{"compound": "SnIn2Pd2RhLa3", "space_group": "Amm2", "method": "r²SCAN", "V/N [Å3/atom]": 24}
{"compound": "InRh2NiB", "space_group": "P4/mmm", "method": "r²SCAN", "V/N [Å3/atom]": 13}
{"compound": "Li2CeLuF8", "space_group": "I-4", "method": "r²SCAN+U", "V/N [Å3/atom]": 12}
{"compound": "TlSbCl6", "space_group": "C2/c", "method": "r²SCAN+rVV10", "V/N [Å3/atom]": 27}
{"compound": "AlInCa2S5", "space_group": "Cmc21", "method": "r²SCAN", "V/N [Å3/atom]": 22}
{"compound": "BiCd2BaSb", "space_group": "P3m1", "method": "r²SCAN+rVV10", "V/N [Å3/atom]": 33}
{"compound": "InSb2Te4", "space_group": "Cmcm", "method": "r²SCAN+rVV10", "V/N [Å3/atom]": 32}
{"compound": "Au2Mg3Ge", "space_group": "P4/mmm", "method": "r²SCAN", "V/N [Å3/atom]": 18}
{"compound": "Ti3Eu4LiO12", "space_group": "P-1", "method": "r²SCAN", "V/N [Å3/atom]": 12}
{"compound": "Y2Pt2Al", "space_group": "C2/c", "method": "r²SCAN", "V/N [Å3/atom]": 21}
{"compound": "SrY2IrO6", "space_group": "P21/c", "method": "r²SCAN", "V/N [Å3/atom]": 14}
{"compound": "Ni3VSb2P6O24", "space_group": "R3", "method": "r²SCAN+U", "V/N [Å3/atom]": 13}
{"compound": "C10H7Br3N2O", "space_group": "P-1", "observed": "volume 12.64 Å³/atom (93 K, diffraction)", "method": "r²SCAN+rVV10", "V/N [Å3/atom]": 12}
{"compound": "AgIn5O8", "space_group": "F-43m", "method": "r²SCAN", "V/N [Å3/atom]": 14}
{"compound": "CaRh2Al3", "space_group": "Cmcm", "method": "r²SCAN", "V/N [Å3/atom]": 18}
{"compound": "MnIr6Zn", "space_group": "P4/mmm", "method": "r²SCAN", "V/N [Å3/atom]": 14}